Simulation summary

| compound | symmetry | system | method | remark | result | expt. |
|---|---|---|---|---|---|---|
| PtCo₂Fe₃ | P4/mmm | - | PBE | - | volume 12 Å³ per atom | - |
| In₂Mn₃Re₃C₂ | P4̄m2 | - | PBEsol | not the ground state | density of states within about 0.2 eV of the Fermi energy 0.782 states/eV per atom; spin polarization near EF -12.98 %; max. atomic spin moment ms 1.977 μ_B; E − E(P4mm ordering) -30.21 meV/atom | - |
| SnTiSr₂O₆ | I4/m | (001) in-plane biaxial strain of +1.2% | optB88-vdW | - | volume 13 Å³ per atom | - |
| BiSbTe₃ | - | isolated sheet, uniaxial ΔL/L0 = +1.5% along the in-plane direction orthogonal to a shortest lattice vector | PBEsol | - | in-plane lateral strain -0.361 % | - |
| Mg2ScVO6 | Cc | - | PBEsol0 | - | computed VBM–CBM gap 4.3 eV | - |
| D022 Pd₃V | - | (001) in-plane biaxial strain of -1.2% | PBEsol | - | unit-cell edge length a 3.768 Å; c 7.815 Å; D_calc 11.08 g/cc; average nearest-neighbor distance 2.665 Å; shortest V–neighbor distance in the first coordination shell 2.665 Å; longest V bond length in the first coordination shell 2.714 Å | unstrained Pd3V (D022, I4/mmm): a = 3.847, c = 7.753 Å |
| Ga₂TeS | R3̄m | (101̄0) in-plane biaxial strain of -0.5% | LDA | - | volume 21 Å³ per atom | - |
| NiMnAsBr | P3m1 | pressurized to 16 GPa | PET-OMat-S (machine-learned potential) | - | volume 15 Å³ per atom | - |
| GeO₂ (germania) | C2/c | - | r2SCAN | doubtful: it includes the strain energy of another functional's geometry | heat of formation -1.7 eV per atom | GeO2 (phase not stated): formation enthalpy = -580 kJ/mol (298 K) |
| 4H-silicon carbide | P6₃mc | (0001) in-plane biaxial strain of -1.6% | PBEsol | - | orientationally averaged effective hole mass (harmonic average) 0.735 m_0; strain energy Es 10.32 meV/atom; average in-plane stress (tensile positive) -10.21 GPa | unstrained SiC (4H, P63mc): hole mass = 1 m_e (300 K) |
| TlPbI₃ (thallium lead iodide) | Pm3̄m | - | PET-MAD-S 1.6 (machine-learned potential) | - | volume 49 Å³ per atom | TlPbI3 (Cmcm): volume = 40.81 Å³/atom (diffraction) |
| SnKS₂ | R3̄m | uniaxial strain ε = +2% along [0001] | PBE | - | volume 27 Å³ per atom | unstrained SnKS2 (R-3m): volume = 24.89 Å³/atom (diffraction) |
| orthorhombic nickel germanide | - | (001) in-plane biaxial strain of +2% | PBEsol | - | longest Ni bond length in the first coordination shell 2.803 Å; strain component in the direction normal to (001) -2.320 % | - |
| CoNaCs₂F₆ | Fm3̄m | - | PET-OMat-S (machine-learned potential) | - | softest optical mode frequency at q = 0 (negative if unstable) 74.36 cm-1 | - |
| Mo₃WO₁₂ | Pm | - | r2SCAN+rVV10 | - | electron band mass 0.95 m_0 | - |
| TiHfAl₄O₁₀ | Amm2 | under biaxial strain of +2.4% in the (001) plane, other dimensions fixed | r2SCAN | - | average nearest-neighbor distance 1.886 Å; shortest O–neighbor distance in the first coordination shell 1.813 Å; longest O bond length in the first coordination shell 2.277 Å | - |
| Pb3CdS4 | R-3m | +1% biaxial strain in the (0001) plane | LDA | - | volume 23 Å³ per atom | - |
| PbZnSe2 | R3m | at 1.5 GPa | PBEsol | - | computed minimum vertical band gap 1.364 eV | - |
| MnMg₃RbF₉ | P6̄c2 | - | r2SCAN | - | max. atomic spin moment ms 4.640 μ_B | - |
| orthorhombic germanium monosulfide | - | - | rev-vdW-DF2 | - | unit-cell edge length a 10.57 Å; b lattice parameter 3.685 Å; c 4.278 Å; D_calc 4.175 g/cc; average nearest-neighbor distance 2.461 Å; shortest Ge–neighbor distance in the first coordination shell 2.461 Å | a = 10.494, b = 3.642, c = 4.305 Å (orthorhombic layered, single crystal, 300 K, single-crystal XRD, on the paper's own axes), density = 4.24 g/cm³ (orthorhombic) |
| Cd3HgTe4 | P-43m | - | Stillinger-Weber (force field) | - | bulk modulus 43 GPa | - |
| Pt3PdSi4 | Pm | +1% biaxial strain in the (010) plane | MACE-MPA-0 (machine-learned potential) | - | strain energy Es 2.091 meV/atom; average in-plane stress (tensile positive) 2.207 GPa | - |
| VZrN₂ | Pmm2 | - | PBE | - | D_calc 6.669 g/cc; average nearest-neighbor distance 2.163 Å; unit-cell edge length a 2.800 Å; b lattice parameter 2.968 Å; c 5.099 Å; ⟨dNN⟩ (Zr site, 6-fold coordination) 2.259 Å | - |
| Pb₂ZrBaSe₇ | Imma | - | SevenNet-l3i5 (machine-learned potential) | - | volume 32 Å³ per atom | - |
| MoAg | Cmmm | +2.4% uniaxial strain along [100] | MACE-MPA-0 (machine-learned potential) | - | softest optical mode frequency at q = 0 (negative if unstable) 88.80 cm-1 | - |
| trigonal Te | P3221 | +3.6% uniaxial strain along [0001], other dimensions held | PBE+D3(BJ) | - | average nearest-neighbor distance 2.920 Å; shortest Te–neighbor distance in the first coordination shell 2.920 Å; longest Te bond length in the first coordination shell 2.920 Å | - |
| VCu₂Sr₂O₅ | Immm | - | r2SCAN | - | max. atomic spin moment ms 1.470 μ_B | - |
| GaCd₃N | Pm3̄m | - | LAK | - | density of states within about 0.2 eV of the Fermi energy 0.541 states/eV per atom | - |
| PbZrO₃ (PZO) | Amm2 | (010) in-plane biaxial strain of -1.6% | r2SCAN | - | longest Zr bond length in the first coordination shell 2.213 Å; strain component in the direction normal to (010) 1.247 % | - |
| NaRbO₈Br₂ | R3m | cell parameters taken from RbNaO₈Cl₂ | PBE0@PBE | - | computed minimum vertical band gap 5.131 eV | - |
| TaZrS4 | P-6m2 | - | rVV10 | - | volume 21 Å³ per atom | - |
| SiGe | P3m1 | under biaxial strain of +1.5% in the (0001) plane, other dimensions fixed | PBEsol | without LO-TO splitting | ω_max(Γ) 459 cm-1 | Si0.5Ge0.5 (diamond-type random alloy, Fd-3m): highest zone-centre phonon = 490 cm⁻¹ (film, 300 K, Raman scattering) |